According to PBE+U, PdMn4O5 (P2/m, monoclinic) has a heat of formation of -1.55 eV/atom.
At the PET-OMat-S (machine-learned potential) level, Al2Sc6CN (Fm-3m, cubic) shows a heat of formation of -0.87 eV/atom.
According to DFT-PBEsol, W2IrNi (Pmm2) (remark: doubtful: it includes the strain energy of another functional's geometry) has a heat of formation of -0.13 eV/atom.
According to LAK, WTiO5 (Pmm2, orthorhombic) (remark: doubtful: it includes the strain energy of another functional's geometry) has a heat of formation of -2.70 eV/atom.
According to MACE-MPA-0 (machine-learned potential), cesium hexachlorobismuthate(III) (Cs3BiCl6) (Fm-3m, cubic) has a heat of formation of -1.73 eV/atom.
At the AM05 level, TaRuN (P4/nmm) (remark: doubtful: it includes the strain energy of another functional's geometry) shows a heat of formation of -0.75 eV/atom.
According to AM05, PbBeS2 (R-3m) has a heat of formation of -0.34 eV/atom.
At the vdW-DF2 level, Nb3WSe7Te (P3m1, trigonal) (remark: doubtful: it includes the strain energy of another functional's geometry) shows a heat of formation of -0.48 eV/atom.
Measurements on CdAl2O4 (Fd-3m) find a formation enthalpy of -1917 kJ/mol (298 K, Kubaschewski's thermochemical tables). According to LAK, spinel cadmium aluminate (Fd-3m, cubic) (remark: doubtful: it includes the strain energy of another functional's geometry) has a heat of formation of -2.74 eV/atom.
According to DFT (LDA), Zn2Mg2S3Se (P3m1, trigonal) (remark: doubtful: it includes the strain energy of another functional's geometry) has a heat of formation of -1.13 eV/atom.
According to r²SCAN+rVV10, Ge4Se3Te (Pm, monoclinic) has a heat of formation of -0.15 eV/atom.
According to DFT (LDA), KRbTe3 (Cmc21, orthorhombic) (remark: doubtful: it includes the strain energy of another functional's geometry) has a heat of formation of -0.69 eV/atom.
According to AM05, PtCoGeSi (Pmn21, orthorhombic) (remark: doubtful: it includes the strain energy of another functional's geometry) has a heat of formation of -0.55 eV/atom.
At the DFT-PBE level, LaYO3 (P3m1) shows a heat of formation of -3.61 eV/atom.
According to DFT (LDA), InBN2 (P3m1) (remark: doubtful: it includes the strain energy of another functional's geometry) has a heat of formation of -0.09 eV/atom.
At the DFT (LDA) level, CoVSi (F-43m, cubic) shows a heat of formation of -0.65 eV/atom.
According to DFT (LDA), Ni2FeMn (P4/mmm, tetragonal) (remark: doubtful: it includes the strain energy of another functional's geometry) has a heat of formation of 0.16 eV/atom.
According to PET-OMat-S (machine-learned potential), InSc2YN4 (P2/m, monoclinic) has a heat of formation of -1.33 eV/atom.
According to DFT-r2SCAN, Pt2Co3W5 (P4/mmm, tetragonal) (remark: doubtful: it includes the strain energy of another functional's geometry) has a heat of formation of 0.04 eV/atom.
At the DFT-PBE level, HfPbO4 (Cmmm) shows a heat of formation of -2.17 eV/atom.
At the PET-OMat-S (machine-learned potential) level, PtPd5 (Pmmm) shows a heat of formation of -0.02 eV/atom.
At the PBE+D3(BJ) level, ZrMg2GeO6 (Pmm2, orthorhombic) shows a heat of formation of -2.37 eV/atom.
According to MACE-MPA-0 (machine-learned potential), TaAu3S2Te2 (Cmm2, orthorhombic) has a heat of formation of -0.30 eV/atom.
According to PET-OMAD-S (machine-learned potential), AlGa7As8 (P3m1, trigonal) has a heat of formation of -0.32 eV/atom.
At the DFT-PBEsol level, FeGaO3 (Pm-3m, cubic) shows a heat of formation of -0.95 eV/atom.
At the DFT-r2SCAN level, BaSrPbSnO6 (P3m1) (remark: doubtful: it includes the strain energy of another functional's geometry) shows a heat of formation of -1.93 eV/atom.
According to SevenNet-l3i5 (machine-learned potential), Cd2PbTe3 (Imm2, orthorhombic) has a heat of formation of -0.38 eV/atom.
At the TPSS level, Ni2PdCo (Pmm2, orthorhombic) (remark: doubtful: it includes the strain energy of another functional's geometry) shows a heat of formation of 0.09 eV/atom.
According to DFT-PBE, HfZrSr2O6 (P4/mmm, tetragonal) has a heat of formation of -3.32 eV/atom.
According to PET-OMAD-S (machine-learned potential), Nb3HfN4 (Pm-3m, cubic) has a heat of formation of -1.37 eV/atom.
At the DFT-PBEsol level, CoNiAl2 (Pmn21) shows a heat of formation of -0.32 eV/atom.
According to DFT (LDA), PbHg2I6 (R3m) has a heat of formation of -0.89 eV/atom.